rock-salt MgO, under uniaxial strain of -0.8% in the [110] direction
functional: GGA-PBEsol
mean atomic volume: 9 Å^3/atom
experimental value: unstrained MgO (Fm-3m): volume 9.34 Å³/atom (diffraction)